{"formula": "Sc5Al3C", "sg": "P6_3/mcm, hexagonal", "xc": "PET-OMAD-S (machine-learned potential)", "volume [Å³/atom]": 19}
{"formula": "TiAu4", "sg": "I4/m, tetragonal", "xc": "EAM (force field)", "volume [Å³/atom]": 17}
{"formula": "TaMoW6", "sg": "Cmmm, orthorhombic", "xc": "DFT-PBEsol", "volume [Å³/atom]": 16}
{"formula": "SrGa2Te4", "sg": "Cccm", "xc": "PET-OMat-S (machine-learned potential)", "volume [Å³/atom]": 34, "expt.": "volume = 32.54 Å³/atom (diffraction)"}
{"formula": "CuMn2Se4", "sg": "C2/m, monoclinic", "xc": "DFT-PBEsol", "volume [Å³/atom]": 18}
{"formula": "LaFeSi", "sg": "P4/nmm, tetragonal", "case": "+1.5% (100) biaxial strain", "xc": "hybrid DFT (HSE06)", "volume [Å³/atom]": 21}
{"formula": "V", "sg": "Im-3m, cubic", "xc": "HISS", "volume [Å³/atom]": 13, "expt.": "volume = 13.86 Å³/atom (diffraction)"}
{"formula": "Sb2InSn", "sg": "P4/mmm, tetragonal", "case": "-3% (001) biaxial strain", "xc": "r²SCAN+D3(BJ)", "volume [Å³/atom]": 26}
{"formula": "Sr2Pt3ZnGe4", "sg": "P-4m2, tetragonal", "xc": "optB88-vdW", "volume [Å³/atom]": 20}
{"formula": "Sn5S7", "sg": "P-3m1, trigonal", "case": "+0.8% (0001) biaxial strain", "xc": "rev-vdW-DF2", "volume [Å³/atom]": 24}
{"formula": "Zr2MoGe2", "sg": "P4/mbm", "xc": "DFT-PBEsol", "volume [Å³/atom]": 17}
{"formula": "Sc2S3", "sg": "Fddd", "case": "at 0.5 GPa", "xc": "DFT (r2SCAN)", "volume [Å³/atom]": 21}
{"formula": "PbH3Cl", "sg": "Cmc2_1, orthorhombic", "case": "at 1 gigapascals", "xc": "MACE-MPA-0+D3(BJ) (machine-learned potential)", "remark": "doubtful: it relaxed to a cell whose proportions differ from the given one's by over 8%", "volume [Å³/atom]": 18}
{"formula": "rock salt CdS", "xc": "r²SCANh", "volume [Å³/atom]": 20, "expt.": "CdS (F-43m): volume = 24.81 Å³/atom (diffraction)"}
{"formula": "ordered Sc0.6In0.4N", "sg": "Immm, orthorhombic", "case": "+3% (100) biaxial strain", "xc": "DFT (r2SCAN)", "volume [Å³/atom]": 12}
{"formula": "TiV2NbO8", "sg": "P2/m, monoclinic", "xc": "DFT (LDA)", "volume [Å³/atom]": 10}